| Compound | Symmetry | Case | Theory | Remark | Result | experimental value |
|---|---|---|---|---|---|---|
| orthorhombic Al<sub>5</sub>B<sub>2</sub>P<sub>7</sub> | Imm2, no. 44 | (001) biaxial strain, ε = -1.5% | mBJ | - | electron effective mass 0.41 electron masses | - |
| NaCu2 | Fd-3m | - | optB88-vdW | - | bulk modulus 68 GPa | - |
| monoclinic Sn<sub>3</sub>GeO<sub>4</sub> | Cm, no. 8 | - | LDA | - | formation energy -1.22 eV per atom | - |
| triclinic Al<sub>4</sub>AsPSb<sub>2</sub> | P1, no. 1 | - | PW91 | - | electron effective mass 0.18 electron masses | - |
| TiNbN2 | P4/mmm | +0.8% biaxial strain in the (110) plane | r2SCAN | doubtful | mean Fermi velocity 7.500 10⁵ m/s | - |
| BaCaRuO4 | I4mm | -1% biaxial strain in the (001) plane | PBEsol | - | strain normal to the (001) plane 0.655 % | - |
| VSeO5 | Pnma | - | r2SCAN | - | magnetic moment 0.14 μB per atom | - |
| orthorhombic AuFeOSe | Cmme, no. 67 | - | HSE06 | - | calculated band gap 0.00 eV | - |
| tetragonal ZrTi<sub>3</sub>O<sub>8</sub> | P-4m2, no. 115 | - | GFN1-xTB (tight binding) | - | hole mass (harmonic mean over directions) 3.824 m_e | - |
| rhombohedral GaAlAsSb | R3m, no. 160 | - | PBEsol | doubtful: it includes the strain energy of another functional's geometry | formation energy -0.19 eV per atom | - |
| rhombohedral Mg<sub>5</sub>S<sub>4</sub>Se | R3m, no. 160 | - | PBE | - | volume 24.4 Å³ per atom | - |
| orthorhombic HfTa | Cmmm, no. 65 | constrained to the HfZr lattice | MS2 | - | density of states within about 0.2 eV of the Fermi level 1.725 states/eV per atom | - |
| rhombohedral ZnSiN<sub>2</sub> | R3m, no. 160 | P = 5 GPa | HSE06 | - | calculated smallest direct gap 2.187 eV | - |
| VNbS4 | - | sheet | optB86b-vdW | - | density of states within about 0.2 eV of the Fermi level 0.886 states/eV per atom | - |
| CsCl-type RuSi | Pm-3m | - | PBEsol | without LO-TO splitting | highest zone-center phonon 237 cm⁻¹ | - |
| orthorhombic NbV<sub>2</sub>In | Ama2, no. 40 | (001) biaxial strain, ε = -1.5% | PET-OMat-S (machine-learned potential) | - | energy relative to the unstrained cell 4.647 meV/atom; mean in-plane stress, positive in tension -3.018 GPa | - |
| trigonal ReSSe | P-3m1, no. 164 | - | PBE+D3(BJ) | without LO-TO splitting | highest zone-center phonon 377 cm⁻¹ | - |
| tetragonal Ti<sub>4</sub>CN<sub>3</sub> | P4/mmm, no. 123 | [001] axis strained uniaxially by -1% | PET-OMAD-S (machine-learned potential) | - | energy relative to the unstrained cell 1.579 meV/atom; uniaxial stress, positive in tension -5.549 GPa | - |
| In3GaN2As2 | P-4m2 | +2% biaxial strain in the (100) plane, other dimensions held | PBEsol | - | mean distance to the nearest neighbour 2.298 Å; shortest distance from N to its first shell of neighbours 2.132 Å; longest distance from N to its first shell of neighbours 2.258 Å | - |
| trigonal Ge<sub>5</sub>Si<sub>2</sub>C | P3m1, no. 156 | (0001) biaxial strain, ε = -1% | PET-OMat-S (machine-learned potential) | - | volume 19.6 Å³ per atom | - |
| hexagonal MnCo<sub>3</sub> | P-6m2, no. 187 | - | PBEsol | doubtful | density 9.509 g/cm³; mean distance to the nearest neighbour 2.400 Å; lattice constant a 2.446 Å; lattice constant c 7.810 Å; mean distance from the Co site to its 12 nearest neighbours 2.431 Å | - |
| monoclinic In<sub>2</sub>GeSiO<sub>7</sub> | Cm, no. 8 | (001) biaxial strain, ε = -3% | HSE06@PBE | - | calculated smallest direct gap 4.577 eV | - |
| cuprite (Cu<sub>2</sub>O) | - | [111] axis strained uniaxially by +2% | PBEsol | - | lattice constant a 4.233 Å; density 6.269 g/cm³; mean distance to the nearest neighbour 1.833 Å; shortest distance from O to its first shell of neighbours 1.833 Å; longest distance from O to its first shell of neighbours 1.835 Å; mean transverse strain -0.980 % | unstrained Cu2O (Pn-3m): density 6.1 g/cm³; unstrained Cu2O (cuprite, simple cubic, Pn-3m): a = 4.268 Å (powder, 293 K, quoted earlier experiment) |
| tetragonal ScInAl<sub>2</sub>N<sub>4</sub> | I-4, no. 82 | - | PBE | - | static dielectric constant 11.1 | - |
| tetragonal LuTaO<sub>4</sub> | I-4m2, no. 119 | - | r2SCAN | doubtful: it includes the strain energy of another functional's geometry | formation energy -3.44 eV per atom | - |
| monoclinic K<sub>8</sub>Cu<sub>3</sub>Co<sub>2</sub>O<sub>10</sub> | Cm, no. 8 | - | PBE+U | - | formation energy -1.40 eV per atom | - |
| rutile GeO<sub>2</sub> | P4<sub>2</sub>/mnm, no. 136 | +1.6% [100] uniaxial strain, lateral dimensions fixed | PBEsol | - | electron effective mass 0.21 electron masses | - |
| WMoO<sub>6</sub> | - | sheet, under an in-plane biaxial strain of +4.5% | HSE06@PBE | doubtful | electron affinity 6.42 eV | - |
| tetragonal Li<sub>2</sub>FeCoO<sub>4</sub> | I-4m2, no. 119 | - | AM05 | - | magnetic moment 0.45 μB per atom | - |
| rhombohedral Hf<sub>2</sub>ZrTi<sub>2</sub>O<sub>10</sub> | R3m, no. 160 | - | PBEsol | - | lattice constant a 3.519 Å; lattice constant c 42.16 Å; density 7.756 g/cm³; mean distance to the nearest neighbour 2.088 Å | - |
| monoclinic SnCO<sub>4</sub> | Cc, no. 9 | (001) biaxial strain, ε = +1% | PET-MAD-S 1.6+D3(BJ) (machine-learned potential) | - | volume 12.0 Å³ per atom | - |
| monoclinic CdZnO<sub>2</sub> | Cm, no. 8 | [010] axis strained uniaxially by -0.5% | PBE | - | volume 14.4 Å³ per atom | - |